Calculated properties

According to r²SCAN, cubic ScPtSn [F-43m] has a λ_e-ph of 0.436 and a conduction-electron mean free path at room temperature of 4.811 nm.

According to GGA-PBEsol, triclinic Cu3As2O8 [P-1] (remark: not the ground state) has an average volume per atom of 12 Å³/atom. When Cu3As2O8 (P21/c) is measured, the volume is 11.37 Å³/atom (diffraction).